Computed values

ScZrIn [Cmcm] by PET-OMat-S (machine-learned potential) → volume 22.7 Å³ per atom
MgSe [P42/mnm], at 1.5 GPa by HSE06 → volume 26.5 Å³ per atom
Hf2SbS [R3m] by optB86b-vdW → volume 20.0 Å³ per atom
MgHgBeS3 [Imm2], -1.5% biaxial strain parallel to (001) by PBEsol → volume 20.0 Å³ per atom
Zr8SeS3 [Imm2] by PBEsol → volume 20.1 Å³ per atom
Zn3CdAt8 [P-3m1] by r²SCAN+D3(BJ) → volume 36.0 Å³ per atom
AuCu5Ga2 [I4/mmm] by r2SCAN → volume 13.1 Å³ per atom
trirutile MgBi2O6, -0.5% biaxial strain parallel to (001) by r2SCAN → volume 12.6 Å³ per atom
GaScIn2N4 [Cmmm] by r2SCAN → volume 11.6 Å³ per atom
SrLuSb [I4/mmm] by PBEsol → volume 30.8 Å³ per atom
HfZrSnTe6 [P3m1] by LDA → volume 28.8 Å³ per atom
TaNi5 [F-43m], +1.2% uniaxial strain along [111] by EAM (force field) → volume 11.9 Å³ per atom
1T-PdS2 [P-3m1] by rVV10 → volume 18.3 Å³ per atom; vs lab value: PdS2 (Pbca): volume = 18.99 Å³/atom (diffraction)
LiSnP [P3m1] by vdW-DF-C09 → volume 22.5 Å³ per atom
MgScCu2Ag2 [Imm2] by PET-OMat-S (machine-learned potential) → volume 17.1 Å³ per atom
LaSi2 [P63mc] by PET-MAD-S 1.6 (machine-learned potential) → volume 23.3 Å³ per atom
Pb7SnS8 [Fm-3m] by BEEF-vdW → volume 27.5 Å³ per atom
ScAuAg [I4mm] by HISS → volume 18.5 Å³ per atom
NbW2S4Te2 [Cm], at 1.5 GPa by optB88-vdW → volume 20.9 Å³ per atom
Ga2AlIn2N5 [R3m] by HSE06 → volume 12.8 Å³ per atom
Ca2TaO4 [I4/mmm], at 2 GPa by MACE-MPA-0 (machine-learned potential) → volume 13.6 Å³ per atom
HfZrS3Te [Cm], -1.5% biaxial strain parallel to (100) by r²SCAN+D3(BJ) → volume 24.6 Å³ per atom
Hf2NbAlC4 [Pmmm] by PBEsol → volume 11.4 Å³ per atom
LaLuCN2O2 [P3m1] by PBEsol → volume 14.6 Å³ per atom